First-principles data

Ba2Rh2Si5Ge in Amm2, orthorhombic was studied in MACE-MPA-0 (machine-learned potential), where its V/N equals 20.2 A^3/atom.
SrMg2TeO6 in R-3 (at 10 GPa) was studied in r²SCAN, where its V/N equals 11.9 A^3/atom.
Within LDA, B1 TaC (ε_[111] = +1.5%, uniaxial) is found to have a V/N of 10.8 A^3/atom. Experiment gives unstrained TaC (Fm-3m) a volume of 11.04 Å³/atom (diffraction).
Within r²SCAN, InGa2AsP2 in I-4m2, tetragonal is found to have a V/N of 22.8 A^3/atom.
Cd2Si2PSb3 in C2, monoclinic was studied in mBEEF, where its V/N equals 27.5 A^3/atom.
ScNiF6 in R-3, rhombohedral (at 1.5 GPa) was studied in r²SCAN, where its V/N equals 12.2 A^3/atom.
HfWTi2Si4 in Pmm2, orthorhombic was studied in SevenNet-l3i5 (machine-learned potential), where its V/N equals 15.7 A^3/atom.
Within PBEsol+D3, ZnIn2S2Se2 in P1, triclinic is found to have a V/N of 23.9 A^3/atom.